When CsCl-type LaZn ((111) plane strained biaxially by -1%) is calculated with LDA (remark: without LO-TO splitting), the highest zone-center phonon is 124 cm⁻¹.

We ran PBEsol on ScInAlN₃ [P3m1] ((0001) plane strained biaxially by -0.5%) (remark: without LO-TO splitting) and found that its highest zone-center phonon is 668 cm⁻¹.

When HfRuSe₄ [P4/mmm] is calculated with PBE (remark: without LO-TO splitting), the highest zone-center phonon is 209 cm⁻¹.

We ran PET-OMat-S (machine-learned potential) on Ga₃Sb₃N₄As₂ [Cm] (remark: without LO-TO splitting) and found that its highest zone-center phonon is 620 cm⁻¹.

We ran LDA on Cd₃ZnS₄ [P4̄3m] (remark: without LO-TO splitting) and found that its highest zone-center phonon is 309 cm⁻¹.

We ran PET-OMat-S (machine-learned potential) on α-Mg₃Bi₂ (remark: without LO-TO splitting) and found that its highest zone-center phonon is 214 cm⁻¹.

We ran SevenNet-l3i5 (machine-learned potential) on ScBi2GaO6 [R3] (remark: without LO-TO splitting) and found that its highest zone-center phonon is 637 cm⁻¹.

When LuAlO₃ [R32] (cell parameters taken from ScAlO₃) is calculated with PBE (remark: without LO-TO splitting), the highest zone-center phonon is 756 cm⁻¹.

Experimentally, CdSe (zincblende, F-43m) at ambient pressure has a zone-centre TO phonon of 169 cm⁻¹ (300 K). We ran PBEsol+D3(BJ) on sphalerite-type CdSe (at p = 6 GPa) (remark: without LO-TO splitting) and found that its highest zone-center phonon is 215 cm⁻¹.

When MgCoO₂ [R3m] is calculated with rigid-ion Morse (force field) (remark: not the ground state; without LO-TO splitting), the highest zone-center phonon is 661 cm⁻¹.

We ran SevenNet-0 (machine-learned potential) on cubic NaTaO₃ [Pm3̄m] ((001) biaxial strain, ε∥ = +3%, ε⊥ = 0) (remark: without LO-TO splitting) and found that its highest zone-center phonon is 513 cm⁻¹.

When Au4OS [P-43m] is calculated with PBEsol (remark: without LO-TO splitting), the highest zone-center phonon is 541 cm⁻¹.

When hexagonal CsMgCl3 [P63/mmc] (-4.5% biaxial strain in the (0001) plane, other dimensions held) is calculated with LDA (remark: without LO-TO splitting), the highest zone-center phonon is 441 cm⁻¹.

In the lab, NaI (Fm-3m) shows a highest zone-centre phonon of 115 cm⁻¹ (film, far-infrared transmission). When NaI [Fm3̄m] (under uniaxial strain of -4.5% in the [111] direction) is calculated with PBE (remark: without LO-TO splitting), the highest zone-center phonon is 107 cm⁻¹.

We ran PET-OMAD-S (machine-learned potential) on GaIn2As2Sb [P3m1] (remark: without LO-TO splitting) and found that its highest zone-center phonon is 236 cm⁻¹.

When BaLiTeF [P4/nmm] is calculated with LDA (remark: without LO-TO splitting), the highest zone-center phonon is 377 cm⁻¹.

We ran PBE on a sheet of ScSbSTe2 (remark: without LO-TO splitting) and found that its highest zone-center phonon is 252 cm⁻¹.

When AgCl (Fm-3m) is measured, the highest zone-centre phonon is 105 cm⁻¹ (290 K, far-infrared reflection). When B1 AgCl is calculated with r2SCAN (remark: without LO-TO splitting), the highest zone-center phonon is 115 cm⁻¹.

When In₄AlSb₅ [R3m] is calculated with MACE-MPA-0 (machine-learned potential) (remark: without LO-TO splitting), the highest zone-center phonon is 284 cm⁻¹.

As measured, Si0.5Ge0.5 (diamond-type random alloy, Fd-3m) has a highest zone-centre phonon of 490 cm⁻¹ (film, 300 K, Raman scattering). When wurtzite SiGe [P6₃mc] (under uniaxial strain of +2.4% in the [112̄0] direction) is calculated with PBEsol (remark: without LO-TO splitting), the highest zone-center phonon is 402 cm⁻¹.

We ran PET-MAD-S 1.6 (machine-learned potential) on NaHV₂O₆ [R3] (remark: without LO-TO splitting) and found that its highest zone-center phonon is 1248 cm⁻¹.

We ran PET-MAD-S 1.6 (machine-learned potential) on ScGaN2 [P4/mmm] (remark: without LO-TO splitting) and found that its highest zone-center phonon is 575 cm⁻¹.

We ran PET-OMat-S (machine-learned potential) on Cd3Hg2S4Se [R3m] (remark: without LO-TO splitting) and found that its highest zone-center phonon is 276 cm⁻¹.

We ran PBEsol on CdAs₂O₆ [P3̄1m] ((0001) plane strained biaxially by -1.5%) (remark: without LO-TO splitting) and found that its highest zone-center phonon is 735 cm⁻¹.